First-principles data

GGA-PBE run on cubic Ba₂TiSnO₆ (Fm-3m), biaxially strained by +0.75% in the (110) plane (remark: without LO-TO splitting) finished: top zone-centre optical mode = 704 cm⁻¹
GGA-PBE run on trigonal B₂AlP₂As (P3m1), uniaxial [0001] strain of +2.4%, laterally clamped (remark: without LO-TO splitting) finished: top zone-centre optical mode = 706 cm⁻¹
PET-OMat-S (machine-learned potential) run on PbSnSSe (P4/mmm) (remark: without LO-TO splitting) finished: top zone-centre optical mode = 94 cm⁻¹
GGA-PBEsol run on alpha-molybdenum diboride, biaxially strained by -2% in the (0001) plane (remark: without LO-TO splitting) finished: top zone-centre optical mode = 943 cm⁻¹
PET-OMat-S (machine-learned potential) run on monoclinic Al₈C₃Si₃ (C2/m) (remark: without LO-TO splitting) finished: top zone-centre optical mode = 715 cm⁻¹
PET-MAD-S 1.6 (machine-learned potential) run on hexagonal HgPb (P-6m2) (remark: without LO-TO splitting) finished: top zone-centre optical mode = 82 cm⁻¹
GGA-PBEsol run on orthorhombic Cd₃Hg₃Zn₂Se₈ (Cmm2), biaxially strained by +2.4% in the (001) plane (remark: without LO-TO splitting) finished: top zone-centre optical mode = 200 cm⁻¹
GGA-PBE run on orthorhombic GeSiO₄ (Cmmm) (remark: without LO-TO splitting) finished: top zone-centre optical mode = 846 cm⁻¹
rev-vdW-DF2 run on trigonal H₂CoO₂ (P-3m1) (remark: without LO-TO splitting) finished: top zone-centre optical mode = 3602 cm⁻¹; vs expt.: highest zone-centre phonon 3630 cm⁻¹ (powder, 295 K, infrared absorption)
PET-OMat-S (machine-learned potential) run on monoclinic palladium diphosphide (C2/c), biaxially strained by +0.5% in the (001) plane (remark: without LO-TO splitting) finished: top zone-centre optical mode = 441 cm⁻¹
PET-OMAD-S (machine-learned potential) run on tetragonal Cs₂AuPBr₆ (P4/mmm) (remark: without LO-TO splitting) finished: top zone-centre optical mode = 216 cm⁻¹
MACE-MPA-0+D3(BJ) (machine-learned potential) run on beta-HfNBr (R-3m) (remark: without LO-TO splitting) finished: top zone-centre optical mode = 595 cm⁻¹
LDA run on orthorhombic potassium triselenide (Cmc2₁), biaxially strained by -1% in the (010) plane (remark: without LO-TO splitting) finished: top zone-centre optical mode = 235 cm⁻¹
PET-MAD-S 1.6 (machine-learned potential) run on tetragonal Li₄PbSe₂I₂ (P4/mmm) (remark: without LO-TO splitting) finished: top zone-centre optical mode = 417 cm⁻¹
PET-OMat-S (machine-learned potential) run on monoclinic Fe₂NiCu (Cm) (remark: without LO-TO splitting) finished: top zone-centre optical mode = 287 cm⁻¹
SevenNet-l3i5 (machine-learned potential) run on HgZnTe2 (P3m1) (remark: without LO-TO splitting) finished: top zone-centre optical mode = 149 cm⁻¹
MACE-MPA-0 (machine-learned potential) run on orthorhombic MnFeNi₆ (Pmm2) (remark: without LO-TO splitting) finished: top zone-centre optical mode = 271 cm⁻¹
PET-OMat-S (machine-learned potential) run on cubic Ca₂FeCoO₆ (Fm-3m) (remark: without LO-TO splitting) finished: top zone-centre optical mode = 580 cm⁻¹
GGA-PBEsol run on tetragonal Ba₂HfZrO₆ (P4/mmm) (remark: without LO-TO splitting) finished: top zone-centre optical mode = 726 cm⁻¹
PET-OMat-S (machine-learned potential) run on rhombohedral WV₆N₇ (R-3) (remark: without LO-TO splitting) finished: top zone-centre optical mode = 701 cm⁻¹
PET-OMat-S (machine-learned potential) run on Hf2NiCu (Amm2) (remark: without LO-TO splitting) finished: top zone-centre optical mode = 213 cm⁻¹
MACE-MPA-0 (machine-learned potential) run on TaNbN2 (P3m1) (remark: without LO-TO splitting) finished: top zone-centre optical mode = 480 cm⁻¹
GGA-PBEsol run on monoclinic In₂GaPAs₂ (Cm), biaxially strained by +2% in the (001) plane (remark: without LO-TO splitting) finished: top zone-centre optical mode = 325 cm⁻¹
PET-OMAD-S (machine-learned potential) run on tetragonal YCd₄SbO₄ (P4/mmm), at 5 GPa (remark: without LO-TO splitting) finished: top zone-centre optical mode = 460 cm⁻¹